DFT results

According to HSE06, tetragonal scheelite BiVO4 (-1.5% biaxial strain in the (110) plane) has a theoretical band gap of 3.19 eV. At the vdW-DF2 level, BaAlBSnO6 (space group R3) shows a theoretical band gap of 2.81 eV. According to PBEsol, NbW (space group Cmmm) (at 10 GPa) has a theoretical band gap of 0.00 eV. At the HSE06 level, 2H-Si (+1.5% biaxial strain in the (10-10) plane) shows a theoretical band gap of 0.82 eV. Measurements on unstrained Si (4-layer polytype, P63/mmc) find a band gap of 1.2 eV (optical transmission). At the HSEsol+SOC level, V2RhC (space group P63/mmc) shows a theoretical band gap of 0.00 eV. According to mBJ, BeCd2O3 (space group Imm2) has a theoretical band gap of 2.20 eV. According to r2SCAN, Cs3TeO4F (space group P-43m) (+3% biaxial strain in the (111) plane) has a theoretical band gap of 3.82 eV. At the r²SCAN+D3(BJ) level, zinc-blende BP (-3.6% biaxial strain in the (111) plane) shows a theoretical band gap of 1.00 eV. When unstrained BP (adamantine, F-43m) is measured, the band gap is 2.0 eV (300 K). According to HSE06, RbMoSeO6 (space group P312) (+3% uniaxial strain along [11-20]) has a theoretical band gap of 0.00 eV. According to rVV10, Bi3AsS2Se4 (space group Cm) has a theoretical band gap of 0.26 eV. At the HSE06 level, PdSnS3 (space group C2/m) shows a theoretical band gap of 1.97 eV. According to WC, HfReSi (space group P-62m) has a theoretical band gap of 0.00 eV. At the SCAN+rVV10 level, Ba3In2O6 (space group I4/mmm) shows a theoretical band gap of 1.25 eV. In the lab, it shows a band gap of 2.8 eV (tetragonal, powder). According to revTPSS, Ba4SbCl5 (space group Immm) has a theoretical band gap of 1.37 eV. According to HSE06, La2ScAu (space group P4mm) (remark: doubtful: it relaxed to a cell whose proportions differ from the given one's by over 8%) has a theoretical band gap of 0.00 eV. At the optB88-vdW level, K3ClBr2 (space group P-3m1) (at 0.5 GPa) shows a theoretical band gap of 4.57 eV. According to PBEsol, Hf5Cd (space group P4/mmm) has a theoretical band gap of 0.00 eV. According to LDA, Ba2LaTaO6 (space group C2/m) has a theoretical band gap of 3.53 eV. At the B3LYP level, Al3As2Sb (space group P3m1) (at 1 GPa) shows a theoretical band gap of 1.69 eV. According to TASK, MgSnO3 (space group Pnma) (on the lattice of CdSnO3) has a theoretical band gap of 3.06 eV. Experiment gives MgSnO3 (phase not stated) an optical gap of 3.38 eV (film, direct allowed, spray-deposited from 1:1 Mg:Sn solution, annealed at 500 C, Tauc plot). At the r²SCANh level, GaAlIn2PAs3 (space group Pmm2) shows a theoretical band gap of 1.46 eV. At the r²SCAN+D3(BJ)-ATM level, LiLa2AuO2Se2 (space group P-4m2) shows a theoretical band gap of 1.64 eV. At the HISS+SOC level, ScBiO3 (space group Cc) (+3% biaxial strain in the (100) plane, other dimensions held) shows a theoretical band gap of 4.21 eV. According to PBEsol, SrAlGaS4 (space group I222) has a theoretical band gap of 3.15 eV. At the PBEsol+U level, NaCuAl2O4 (space group R-3m) (1 + 1 superlattice) shows a theoretical band gap of 1.88 eV. At the r2SCAN level, ordered Hf0.5Zr0.5O2 (space group P-4m2) (+4.5% shear strain between [001] and [110]) shows a theoretical band gap of 4.84 eV. According to WC, AgInSTe (space group Cc) has a theoretical band gap of 0.15 eV. At the PBEsol+D3 level, ordered Hg0.25Zn0.75Se0.5Te0.5 (space group P3m1) shows a theoretical band gap of 0.00 eV. According to HSE06, SrLa2SnO6 (space group R3) (on the lattice of CaLa2SnO6) has a theoretical band gap of 5.56 eV. At the LDA level, ordered BiSbS1.5Te1.5 (space group R-3m) (+6.75% shear strain between [1-100] and [0001]) shows a theoretical band gap of 0.00 eV. At the HSE06 level, Cd3Zn3S4Se2 (space group P3m1) shows a theoretical band gap of 2.22 eV. According to r2SCAN, Ti5TaAu2 (space group P-4m2) has a theoretical band gap of 0.00 eV.